DFT results

Task: estimate the DFT-LDA result for CuAu-type GaInAs2.
Answer: volume per atom 25.1 Å^3/atom

Task: estimate the r2SCAN meta-GGA result for NaHF2 [R-3m].
Answer: volume per atom 11.4 Å^3/atom
Experimentally, NaHF2 (R-3m) has a volume of 11.98 Å³/atom (diffraction).

Task: estimate the PET-MAD-S 1.6 (machine-learned potential) result for AlInN2 [P3m1] (+0.5% uniaxial strain along [0001]).
Answer: volume per atom 12.9 Å^3/atom

Q: What does PET-OMat-S (machine-learned potential) give for CoMnP [Pnma] (-1.5% biaxial strain in the (100) plane)?
A: The volume per atom is 11.1 Å^3/atom.
In experiments on unstrained CoMnP (Pnma), the volume is 11.68 Å³/atom (diffraction).

Q: What does DFT (PBE) give for CrH2 (chromium(II) hydride) [Fm-3m] (remark: not the ground state)?
A: The volume per atom is 5.8 Å^3/atom.

Task: estimate the DFT (PBEsol) result for PbZnEr [F-43m] (+1.5% biaxial strain in the (001) plane) (remark: not the ground state).
Answer: volume per atom 25.0 Å^3/atom

Task: estimate the r2SCAN meta-GGA result for Ti5B2Si [I4/mcm].
Answer: volume per atom 13.4 Å^3/atom

Q: What does PET-OMat-S (machine-learned potential) give for Li2GeWO6 [R-3] (+3.6% biaxial strain in the (10-10) plane)?
A: The volume per atom is 10.4 Å^3/atom.

Task: estimate the DFT (PBE) result for Zn3Ge2 [P4/mbm].
Answer: volume per atom 18.4 Å^3/atom

Q: What does r2SCAN meta-GGA give for Al3In3N5P [P3m1] (+2.4% biaxial strain in the (0001) plane)?
A: The volume per atom is 14.6 Å^3/atom.

Task: estimate the DFT-LDA result for In4O4SeS [P-6m2] (+1% biaxial strain in the (0001) plane).
Answer: volume per atom 15.0 Å^3/atom

Task: estimate the DFT-LDA result for SrCaHf2O6 [I-42m].
Answer: volume per atom 12.7 Å^3/atom